Ti2TaRh3 (space group P4/mmm) / BEEF-vdW / computed E<sub>gap</sub>: 0.00 eV
Ca<sub>3</sub>ZrPd<sub>4</sub> (110) (space group P4/mmm), 9.6 Å thick film / r2SCAN meta-GGA / ⟨d<sub>NN</sub>⟩: 2.817 Å / distance between the top and bottom atomic planes of the slab: 7.845 Å / shortest interatomic contact: 2.645 Å
AgSi<sub>2</sub>Bi<sub>2</sub>As (space group Cc) / OFR2 (remark: doubtful: it includes the strain energy of another functional's geometry) / E<sub>form</sub>: 0.27 eV per atom
β-Si<sub>3</sub>N<sub>4</sub>, Rh replacing Si (Rh<sub>Si</sub>), substituted fraction x = 1/18 / HSE06 hybrid DFT / lattice constant a: 7.579 Å / c-axis length: 2.917 Å / average bond length at the dopant site (4 nearest neighbors): 1.940 Å / volumetric strain based on volume per atom: 1.213 %
CoAlGe (100) (space group P4/nmm), 5.8 Å thick film / DFT-LDA / work function Φ: 4.78 eV
WMo4S4Se6, sheet / DFT-LDA (remark: doubtful) / EA: 4.32 eV
tetragonal SrHfO<sub>3</sub> (space group I4/mcm), Lu replacing Sr (Lu<sub>Sr</sub>), substituted fraction x = 1/6 / r2SCAN+D3(BJ)-ATM (remark: doubtful: the cell's symmetry or starting geometry may have kept it from a lower structure) / energy of substitution: 2.65 eV
HfVCo4 (space group F-43m), neutral V vacancy, 24-atom cell / PBEsol+DMFT / largest lasting magnetic moment of any d shell in the paramagnetic regime: 0.572 μB / largest instantaneous d-shell magnetic moment: 2.034 μB
WPt<sub>3</sub>Ni (110) (space group C2/c), 8.4 Å thick film / r2SCAN meta-GGA / DOS near E<sub>F</sub> (about ±0.2 eV): 0.932 states/eV per atom
Ta<sub>3</sub>TiV<sub>6</sub>Cu<sub>2</sub> (space group R3m) / SG4 / computed E<sub>gap</sub>: 0.00 eV
Ca2NiSn2 (space group C2/m), As substituting for Sn (9-fold site), 1 in 12 / optPBE-vdW / DOS near E<sub>F</sub> (about ±0.4 eV): 0.522 states/eV per atom
chalcopyrite ZnSnP<sub>2</sub> (space group I-42d), Zr replacing Zn (Zr<sub>Zn</sub>), substituted fraction x = 1/10 / r2SCAN+D3(BJ) / net magnetic moment of the simulation cell (spin only): 2 μB / maximum spin magnetic moment on a single atom: 0.700 μB
YSc<sub>2</sub>N<sub>3</sub> (100) (space group Pmmn), 8.1 Å thick film / DFT (PBEsol) / surface energy γ: 2.73 J m-2
Ba<sub>2</sub>HfSe<sub>4</sub> (space group P2<sub>1</sub>/m), neutral vacancy on the Se sublattice (V<sub>Se</sub>) (site 1 of 3), 28-atom host supercell, chemical potentials taken from the elemental phases / PET-OMat-S (machine-learned potential) / formation energy E<sub>f</sub>: 4.29 eV
FeCr2Se4 (space group C2/m) / HSE06 hybrid DFT / computed E<sub>gap</sub>: 0.75 eV
beta-NaS / HSE06 hybrid DFT / mean atomic volume: 22.2 A^3/atom [experimental value: NaS (R-3m): volume 26.23 Å³/atom (diffraction)]
CoPt3Ni3, (010) film, about 7 Å thick (on the ordered crystal's own axes), with Ru for the outermost Pt / HSE06 hybrid DFT / DOS near E<sub>F</sub> (about ±0.2 eV): 0.308 states/eV per atom / spin polarization near the Fermi level: -17.49 % / maximum spin magnetic moment on a single atom: 2.404 μB
Mg<sub>4</sub>Rh<sub>2</sub>AuCu (space group R-3m), neutral vacancy on the Cu sublattice (V<sub>Cu</sub>), 32-atom supercell / HSE06 hybrid DFT / DOS near E<sub>F</sub> (about ±0.4 eV): 0.307 states/eV per atom
Gd<sub>3</sub>Ni<sub>3</sub>AlGa<sub>2</sub> (space group Amm2) / DFT (PBEsol) / DOS near E<sub>F</sub> (about ±0.4 eV): 0.718 states/eV per atom / spin polarization near the Fermi level: -1.20 % / maximum spin magnetic moment on a single atom: 6.812 μB / alloy formation enthalpy from the P-62m parent compounds GdNiAl and GdNiGa: -2.763 meV atom⁻¹
TaNbSi<sub>3</sub>C<sub>5</sub> (space group P3m1), neutral Li interstitial (Li<sub>i</sub>), 40-atom host supercell, chemical potentials taken from the elemental phases / PET-OMat-S (machine-learned potential) / formation energy E<sub>f</sub>: 0.46 eV
Bi2O2Se (bismuth oxyselenide) (space group I4/mmm, tetragonal), Al replacing Bi, 1 in 10 / TASK / computed width of the largest electronic gap close to E<sub>F</sub>: 1.720 eV / computed gap between the highest occupied and lowest unoccupied levels: 1.720 eV
Zn8SeTe7 (space group P3m1), neutral Te vacancy (site 1 of 7), 48-atom cell / N12 / computed width of the largest electronic gap close to E<sub>F</sub>: 0.798 eV / computed gap between the highest occupied and lowest unoccupied levels: 0.798 eV
Sr<sub>3</sub>Mg<sub>2</sub>Cu<sub>2</sub>As<sub>4</sub> (space group P-3m1), Ca replacing Mg (Ca<sub>Mg</sub>), substituted fraction x = 1/8 / r2SCAN0 / computed width of the largest electronic gap close to E<sub>F</sub>: 1.868 eV / computed gap between the highest occupied and lowest unoccupied levels: 1.868 eV
NaH<sub>3</sub>O<sub>2</sub> (space group Pbca), nanosheet, 1-layer / CHGNet 0.3.0+D3(BJ) (machine-learned potential) / cleaving energy: 0.41 J m-2